First-principles data

stibnite Sb$_{2}$S$_{3}$ (#62) by r²SCAN+rVV10 → bulk modulus 29 GPa [experiment: bulk modulus = 27.2 GPa (300 K, synchrotron powder XRD)]
LaNiO3 (R-3c), (11-20) surface by r²SCAN → surface formation energy 1.3 J/m^2
Sr$_{4}$ON (#10), (001) surface by r²SCAN → surface formation energy 0.6 J/m^2
Mg$_{24}$Zn$_{4}$CrV$_{3}$O$_{32}$ (#12) by r²SCAN+U → V/N 10 A^3/atom
KLaIn$_{2}$Pb$_{2}$ (#139) by r²SCAN+rVV10 → G 19 GPa, modulus of elasticity 50 GPa
Ca$_{5}$In$_{2}$Te$_{6}$ (#166) by r²SCAN → G 24 GPa, modulus of elasticity 59 GPa
Bi$_{10}$Cu$_{11}$Sb$_{2}$S$_{23}$ (#6) by r²SCAN → heat of formation -0.3 eV per atom
Fe$_{13}$Cu$_{2}$Si$_{4}$ (#166) by r²SCAN → bulk modulus 177 GPa
PbSi$_{2}$O$_{5}$ (#62) by r²SCAN → G 22 GPa, modulus of elasticity 54 GPa
TiWC$_{2}$ (#194), (10$\bar{1}$0) surface by r²SCAN → surface formation energy 3.1 J/m^2
AuSnF$_{9}$ (#147) by HSE → calculated smallest direct gap 3.55 eV, calculated E$_{g}$^SOC 3.43 eV
KNbTe2 (P63/mmc) by r²SCANh → calculated E$_{g}$ 1.1 eV
Ta$_{4}$GaC$_{3}$ (#194) by r²SCAN → magnetization M 0.0 Bohr magnetons per atom
Sc$_{2}$Ga$_{4}$O$_{9}$ (#165) by HSE → calculated E$_{g}$ 5.5 eV
TiRu2OsAl2 (P-3m1), (11-20) surface by RPBE → ΔE$_{ads}$ of undissociated N$_{2}$ at the RPBE level -0.88 eV
LiCuAl$_{2}$S$_{4}$ (#7) by r²SCAN → interband spacing to the next-higher band at the electron band edge 0.69 eV, smallest energy separation to the next band among states near the valence band maximum 0.00 eV, effective hole mass m$_{h}$* along the direction of smallest mass 3.03 m_e, effective hole mass m$_{h}$* along the direction of largest mass 12.18 m_e, splitting between the spin-up and spin-down valence band maxima 0.00 eV, energy separation between the highest and second-highest valence bands at the VBM k-point 0.17 eV